First-principles data

When trigonal Re7Ir (P-3m1) is calculated with r2SCAN, the modulus of rigidity is 198 GPa and the elastic modulus (E) is 507 GPa.
We ran r²SCAN's bands fitted to HSE06's (with spin-orbit coupling) on wurtz-stannite Cu2CdSiS4 (temperature: 600, bands: hse06, doping: 21) and found that its HSE06+SOC band gap of the bands used (negative for band overlap) is 2.33 eV.
We ran r²SCAN+rVV10 on tetragonal BiInSe2 (P4/mmm) and found that its modulus of rigidity is 20 GPa and its elastic modulus (E) is 53 GPa.
When hexagonal Cs3K3GaSb3 (P6_3/mmc) is calculated with HSE06+D3, the magnetic moment per atom is 0.0 μB per atom.
We ran PBEsol on trigonal Na5Sr6Mg7 (P-3m1) and found that its mean linear thermal expansion coefficient at 300 K (full QHA, PBEsol) is 33.9 ppm/°C and its PBEsol share of the thermal expansion from γ > 0 modes offset by γ < 0 modes at 300 K is 0.00 %.
We ran r²SCAN+rVV10 on cubic (SF3)(BF4) (P23) and found that its theoretical density is 2.22 g/cc, its energy relative to competing phases is 19 meV per atom and its cohesive energy (E_coh) is 4.06 eV atom⁻¹.
We ran strained cells' levels (r²SCAN, without spin-orbit coupling) on orthorhombic BiAlTe (Pnma) (temperature: 600, bands: hse06, carriers: electrons, doping: 19) and found that its CBM deformation potential E_def is 3.0 eV.
We ran r²SCAN+rVV10 on rhombohedral BiSb3Te6 (R-3m) and found that its compression modulus is 30 GPa. Experimentally, BiSb3Te6 (alloy, R-3m) has a bulk modulus of 39 GPa (ultrasonic pulse-echo).
We ran HSE06 on tetragonal Na2NiSi11 (P4_2/mmc) (NM calculation) and found that its atomic volume is 19 Å3/atom.
When Rb3TlZn6O8 (P21) is calculated with r2SCAN, the formation energy is -1.5 eV atom⁻¹.
We ran r²SCAN+U on Ca2CoVO6 (P21/c) (remark: without LO-TO splitting) and found that its highest phonon wavenumber at q = 0 (without LO–TO splitting) is 800 cm^-1.
We ran r2SCAN on orthorhombic ordered Sc0.5Ga0.5N (Pmc2_1) and found that its atomic volume is 13 Å3/atom.